First-principles data

Formula, Symmetry, Functional, Formation energy per atom [eV/atom], experimental value
Cs₂Sn₂O₃, Pmmn, r2SCAN, -1.57, -
NbCrP, Pnma, PBEsol, -0.81, -
LaBr₃(ClO₂)₂, P2/m, r2SCAN+rVV10, -0.71, -
Cs2SrBeI6, Cmc21, r2SCAN, -1.50, -
PdCuH₂, P4̄m2, r2SCAN, 0.01, -
NaMn₂AuAs₂, I4mm, r2SCAN+rVV10, -0.42, -
AgPb₂InS₄, P2/m, r2SCAN+rVV10, -0.54, -
NaCuTe₂, I4̄m2, r2SCAN+rVV10, -0.37, -
CaMg₂Cu₂, I4/mmm, BEEF-vdW, -0.13, -
Na₂AuBi, Cmcm, r2SCAN, -0.45, -
PbMg₂SnO₆, R3, HSE06, -1.84, -
V₂O₅, P2₁2₁2₁, r2SCAN, -2.44, "V2O5 (Pmmn): formation enthalpy = -1551 kJ/mol (powder, 298 K, standard enthalpy quoted from the CRC Handbook)"
CaIn7Sn, Cm, r2SCAN, -0.17, -
CsAu₃Cd₄, P4/mmm, r2SCAN+rVV10, -0.18, -
RbLu₂F₇, I4̄m2, r2SCAN, -4.06, -
Cs2Hf2O5, C2/m, r2SCAN+rVV10, -3.07, -
NaAlS₂, R3̄m, r2SCAN+rVV10, -1.40, -
CdSe, Fm3̄m, r2SCAN+rVV10, -0.66, "CdSe (hexagonal, P63mc): formation enthalpy = -144.8 kJ/mol (298 K)"
SrHgO₂, P6₃/mmc, HSE06, -1.72, -
Cs₂LiLuCl₆, Fm3̄m, HSE06, -2.28, -
CdSnF4, Aem2, r2SCAN+rVV10, -2.46, -
BaPb₂As₂, P3̄m1, r2SCAN+rVV10, -0.68, -
CsZnBO₃, P2₁3, HSE06, -2.02, -
ScAl₂BO₂, P3̄m1, r2SCAN, -2.07, -